First-principles data

PET-OMAD-S (machine-learned potential) gives beta-bismuth trioxide (under biaxial strain of -1% in the (001) plane) an average volume per atom of 16 Å³/atom. When unstrained Bi2O3 (P-421c) is measured, the volume is 16.91 Å³/atom (diffraction).

r2SCAN+D3(BJ) gives AuS2Cl [C222_1] (+1% strain along [100], no Poisson relaxation) a strong-absorption onset (α = 10 μm⁻¹) of 1.503 eV, a reflectivity at 589 nm of 46.49 %, a n(589 nm) of 3.482, an extinction coefficient at 589 nm of 2.437, a n(193 nm) of 1.986 and an extinction coefficient at 193 nm of 1.255.

optB88-vdW gives Ti2MoGa2 [P4/mbm] a density of states within about 0.2 eV of the Fermi energy of 0.668 states/eV per atom.

PET-OMat-S (machine-learned potential) gives Co5Pt6 [Immm] an average volume per atom of 14 Å³/atom.

DFT (PBEsol) predicts that Ca4Ni4AlCd [Pmmm] has a formation energy per atom of -0.2 eV per atom.

HSE12s predicts that Ti5Ir3 [Im-3m] has a Voigt-Reuss-Hill Poisson ratio ν_VRH of 0.351, a longitudinal sound velocity vl (polycrystalline) of 5.313 km/s, a speed of sound (shear waves, polycrystal) of 2.547 km/s and a Debye temperature from elastic wave velocities of 347.6 K.

PBEsol+DMFT predicts that NbPdSi [Pnma] (+2% uniaxial strain parallel to [100]) has a max. long-lived d moment (PM state) of 0.106 μ_B, a largest unscreened (instantaneous) d-shell local moment of 1.741 μ_B and a ratio of the quasiparticle effective mass to the band mass of 1.100.

r2SCAN+rVV10 gives β-KrF2 [P42/mnm] an average volume per atom of 19 Å³/atom.

DFT (PBEsol) gives CuBi2S3F [P2_1/m] an average volume per atom of 20 Å³/atom.

SG4 gives Pt4Ag3Sn [I4/mmm] an average volume per atom of 16 Å³/atom.

DFT (PBEsol) gives Hg3BeTe4 [R3m] an average volume per atom of 31 Å³/atom.

HSE06 hybrid DFT gives Mo2CrMn [Fm-3m] (remark: doubtful) a G_VRH of 137.1 GPa, a Voigt-Reuss-Hill Poisson ratio ν_VRH of 0.293, a longitudinal sound velocity vl (polycrystalline) of 7.055 km/s, a speed of sound (shear waves, polycrystal) of 3.817 km/s and a Debye temperature from elastic wave velocities of 536.9 K.